r²SCAN run on Zr2Tl4Si3O12 (#167) finished: formation energy from the elements = -2.5 eV atom⁻¹
r²SCAN run on SnPtBa (#198) finished: formation energy from the elements = -1.0 eV atom⁻¹
HSE06+D3 run on CuLiK2Te2 (#115) finished: formation energy from the elements = -1.0 eV atom⁻¹
GGA-PBEsol run on Ti3RbN4 (#166) finished: formation energy from the elements = -1.4 eV atom⁻¹
r²SCAN run on TcMoW2TaO15 (#4) finished: formation energy from the elements = -2.2 eV atom⁻¹
r²SCAN+rVV10 run on Ga12RbAs11 (#223) finished: formation energy from the elements = -0.3 eV atom⁻¹
r²SCAN run on CoNi3Te8 (#166) finished: formation energy from the elements = -0.2 eV atom⁻¹
HSE run on Cu2SiTe3 (#44) finished: formation energy from the elements = -0.2 eV atom⁻¹
r²SCAN run on Hf6N (#162) finished: formation energy from the elements = -0.6 eV atom⁻¹
r²SCAN+rVV10 run on vulcanite CuTe (Pmmn) finished: formation energy from the elements = -0.1 eV atom⁻¹ [measured: formation enthalpy -23.5 kJ/mol (give or take 0.016, at 298 K, from the electromotive force of cells)]
r²SCAN run on Ga3NiCa (#107) finished: formation energy from the elements = -0.5 eV atom⁻¹
LDA run on tungstic oxide (#38) finished: formation energy from the elements = -2.5 eV atom⁻¹ [measured: WO3 (P21/c): formation enthalpy -201.45 kcal/mol, or -2.1839 eV/atom (298 K, yellow form)]
r²SCAN run on Ir8Zn7B2 (I4/mmm) finished: formation energy from the elements = -0.2 eV atom⁻¹
r²SCAN run on VNb4Ge3 (#140) finished: formation energy from the elements = -0.5 eV atom⁻¹
GGA-PBEsol run on Ga2SiTe (#115) finished: formation energy from the elements = -0.1 eV atom⁻¹
r²SCAN+rVV10 run on RbPt3In5Ga (Pmmn) finished: formation energy from the elements = -0.5 eV atom⁻¹